Simulation summary

Compound; Symmetry; System; Method; Remark; Volume [Å³/atom]; experiment
CsAgMgSe2; P-4m2; -; PBEsol; -; 30; -
Ba2ZrVS6; P-3m1; +1.5% biaxial strain in the (11-20) plane; CHGNet 0.3.0 (machine-learned potential); -; 25; -
GeZn2O3; P3m1; -; PBE; -; 14; -
Al2CS; P3m1; -; PET-OMAD-S (machine-learned potential); -; 15; -
ZrCl4; P2/c; -; PBE+D3(BJ); -; 28; volume = 27.82 Å³/atom (diffraction)
CsEuGa4H4; P2/m; -; PBEsol; -; 17; -
Hf2N2O; Cmc21; -; PBE; -; 20; -
Hg2SSe; P-4m2; -; AM05; -; 28; -
SiGe; Imm2; -; Tersoff (force field); -; 21; -
Pt3Zn3SnSb; Pmm2; +1.5% biaxial strain in the (100) plane; PET-MAD-S 1.6 (machine-learned potential); doubtful: it relaxed to a cell whose proportions differ from the given one's by over 8%; 17; -
HfZr3O8; Pmm2; -; PBE; -; 13; -
wurtzite CdS; P63mc; -0.75% biaxial strain in the (0001) plane; PBE; -; 26; unstrained CdS (P63mc): volume = 25.12 Å³/atom (diffraction)
Ba2Hf2O5S; I4/mmm; -0.75% uniaxial strain along [110]; PBE; -; 16; -
AlB2-type YB2; -; -; PBEsol; -; 12; volume = 11.98 Å³/atom (diffraction)
Co2NiSi6; P-3m1; -1% biaxial strain in the (0001) plane; PBEsol; -; 12; -
B2 MnPd; Pm-3m; +2% uniaxial strain along [001]; PET-OMat-S (machine-learned potential); -; 15; unstrained MnPd (Pm-3m): volume = 15.63 Å³/atom (diffraction)